Simulation summary

compound	symmetry	system	method	remark	bulk modulus K [GPa]	lab value
MgAgCu	Imma	-	PET-OMAD-S (machine-learned potential)	-	88	-
Ga3SbAs2	P3m1	-	PBEsol+D3(BJ)	-	65	-
monoclinic Mo$_{3}$NbTa	Cm, #8	-	PET-MAD-S 1.6 (machine-learned potential)	-	169	-
CsCl-type FeV	-	-	DFT (r2SCAN)	doubtful	115	bulk modulus = 176 GPa (ultrasonic pulse-echo)
cubic W	Im$\bar{3}$m, #229	-	DFT-PBE	-	304	bulk modulus = 323 GPa (bcc)
monoclinic Ga$_{2}$InLuO$_{6}$	Cm, #8	-	SevenNet-l3i5 (machine-learned potential)	-	115	-
cubic HgO$_{3}$Ta	Pm$\bar{3}$m, #221	-	vdW-DF	-	194	-
monoclinic BiSb$_{3}$Se$_{2}$Te$_{4}$	Pm, #6	-	PET-MAD-S 1.6+D3(BJ) (machine-learned potential)	-	29	-
orthorhombic Al$_{2}$LaO$_{6}$Y	Imm2, #44	-	MACE-MPA-0 (machine-learned potential)	-	187	-
CrMnS2	P4/mmm	-	SevenNet-l3i5 (machine-learned potential)	-	76	-
monoclinic AsIn$_{3}$PSb	Cm, #8	-	DFT-PBEsol	-	54	-
tetragonal GeSe$_{2}$	I$\bar{4}$2d, #122	-	DFT-PBEsol	doubtful: it relaxed to a cell whose proportions differ from the given one's by over 8%	18	-
cubic Au	Fm$\bar{3}$m, #225	-	DFT (r2SCAN)	-	155	bulk modulus = 173.2 GPa (fcc, 293 K)
orthorhombic HfSi$_{8}$Zr$_{3}$	C222, #21	-	PET-MAD-S 1.6 (machine-learned potential)	-	122	-
InBNP	P3m1	-	PET-MAD-S 1.6+D3(BJ) (machine-learned potential)	-	139	-
zinc-blende GaSb	F-43m	-	rSCAN	-	49	bulk modulus = 56 GPa (polycrystal, 298 K)
monoclinic BiSbTe$_{4}$Tl$_{2}$	C2/m, #12	-	DFT-PBEsol	-	36	-
TaNbV2O10	P4	-	DFT-PBEsol	-	63	-
Fe2CoPd2Ni3	Pmm2	-	PET-OMat-S (machine-learned potential)	-	134	-
orthorhombic Hf$_{3}$NbO$_{8}$	Pmm2, #25	-	SevenNet-0 (machine-learned potential)	-	160	-
cubic MoZn$_{3}$	Pm$\bar{3}$m, #221	keeping the TiZn$_{3}$ lattice	DFT-PBE	-	110	-
CuPt-ordered AsIn$_{2}$Sb	R3m, #160	-	DFT-PBE	-	41	-
rhombohedral AlIn$_{3}$O$_{6}$	R3, #146	-	SevenNet-l3i5 (machine-learned potential)	-	164	-
rhombohedral MgO$_{6}$Sn$_{2}$Zn	R3, #146	-	MACE-MPA-0 (machine-learned potential)	-	147	-
trigonal Hg$_{4}$SSe$_{3}$	P3m1, #156	-	PET-OMat-S (machine-learned potential)	-	43	-
rhombohedral AlCHfSi	R3m, #160	-	PET-OMat-S (machine-learned potential)	-	142	-
CdHg2S3	Imm2	-	MACE-MPA-0 (machine-learned potential)	-	49	-
cubic CsCdCl3	Pm-3m	-	DFT (LDA)	-	41	-
orthorhombic Ge$_{2}$O$_{8}$SiSn	Pmmm, #47	-	rigid-ion Morse (force field)	-	269	-
Cd4S3Se	P3m1	-	Stillinger-Weber (force field)	-	59	-
Ta2TiN3	P-6	-	PET-OMat-S (machine-learned potential)	-	261	-
rhombohedral Cr$_{2}$Te$_{3}$	R$\bar{3}$, #148	-	MACE-MPA-0 (machine-learned potential)	-	41	-